We ran BLYP on NiO [Fm3̄m, no. 225] and found that its optical permittivity ε_opt is 16.4. In experiments on it, the electronic permittivity is 5.4.
When Dy₂S₃ [Pnma, no. 62] is calculated with GGA-PBE, the lattice parameter a is 7.316 Å and the c-axis lattice parameter is 15.199 Å. Experiment gives it a = 7.282, b = 3.878, c = 15.14 Å (295 K, powder X-ray diffraction, on the paper's own axes).
When Pd₂HfIn [Fm3̄m, no. 225] is calculated with GGA-PBEsol, the magnetic moment per atom is 0.0 μ_B/atom.
We ran PBE0 on KI [Fm-3m] and found that its calculated direct band gap is 5.57 eV. As measured, KI (Fm-3m) has a band gap of 6.34 eV.
When ZnMn₂O₄ [I4₁/amd, no. 141] is calculated with PBE+U (remark: the highest of several in any direction), the longitudinal-optical (LO) phonon frequency at the Brillouin zone center is 665 1/cm.
When beta-NbPt₃ is calculated with PET-MAD (a learned potential that was trained on r2SCAN), at its own relaxed structure and not DFT's, the E_f is -0.7 eV/atom.
When PdCrO₂ delafossite is calculated with r2SCANh, the site-resolved spin magnetic moment of Cr is 2.39 μB. In experiments on it, the ordered moment is 2.2 μB (for Cr, at 2 K, by neutron diffraction, on a single crystal).
We ran vdW-DF2 on NaSi3BO8 [P-1] and found that its volume per atom is 12 Å3/atom. As measured, it has a volume of 11.30 Å³/atom (diffraction).
When EuBiW₂O₉ [Pnma, no. 62] is calculated with PBE+U, the volume per atom is 15 Å3/atom. Experiment gives it a volume of 13.99 Å³/atom (293 K, diffraction).
When matlockite-type SrClF [P4/nmm] is calculated with r2SCAN+rVV10, the E_f is -3.7 eV/atom.
When beta-K₂SO₄ is calculated with LAK, the lattice parameter a is 7.397 Å, the lattice parameter b is 5.699 Å and the c-axis lattice parameter is 9.960 Å. Experimentally, it has a = 7.423, b = 5.722, c = 10 Å (50 K, diffraction, on the paper's own axes).
We ran r2SCAN+rVV10 on Ba6Ge25 [P4132] and found that its cohesive energy (E_c) is 4.05 eV/atom.
When BaV₂O₆·H₂O [P2₁2₁2₁, no. 19] is calculated with r²SCAN, the compression modulus is 34 GPa.
We ran B3LYP on CeIr2 [Fd-3m] and found that its volume per atom is 19 Å3/atom.
When Ba₂ZnSi₂O₇ [C2/c, no. 15] is calculated with r2SCAN+rVV10, the static dielectric constant ε_0 is 9. In the lab, it shows a static permittivity of 7.5 (ceramic, at microwave frequency).
We ran QSGW with the vertex on inverse spinel MgIn₂S₄ [Imma, no. 74] (at the r2SCAN geometry) and found that its calculated direct band gap is 2.44 eV.